* CoB in Cmcm, -1.2% uniaxial strain along [100]: LDA density of states at the Fermi level 0.311 states/eV per atom, mean Fermi velocity 3.509 10⁵ m/s, energy relative to the unstrained cell 0.929 meV/atom, uniaxial stress, positive in tension -3.191 GPa
* Cd6Se5Te in P3m1: PBEsol elastic constant C44 11.89 GPa, Poisson's ratio (Hill average) 0.382, longitudinal speed of sound in a polycrystal 3.409 km/s, transverse speed of sound in a polycrystal 1.490 km/s, elastic Debye temperature 162.9 K
* ordered BaCl0.4Br1.6 in P4/n: PET-OMAD-S (machine-learned potential) volume 34 Å³/atom
* B2 nickel monoaluminide: PBE bulk modulus 159 GPa; vs measured: bulk modulus = 158 GPa
* Na-Y-Bi compound NaYBi6 in P4/mmm, P = 1.5 GPa: LDA density of states within about 0.2 eV of the Fermi level 0.472 states/eV per atom
* Fe-Pt-Ni compound Fe3Pt2Ni3 in P4mm: EAM (force field) lowest optical phonon at the zone centre (negative if imaginary) 92.06 cm⁻¹
* Y2Se3 (yttrium(III) selenide) in Pnma, (001) biaxial strain, ε∥ = +2%, ε⊥ = 0: HSE06@PBE calculated band gap 1.3 eV
* In-Sn compound InSn5 in F222, (001) biaxial strain, ε∥ = +2%, ε⊥ = 0: PET-OMat-S (machine-learned potential) energy relative to the unstrained cell 6.617 meV/atom, mean in-plane stress, positive in tension 1.825 GPa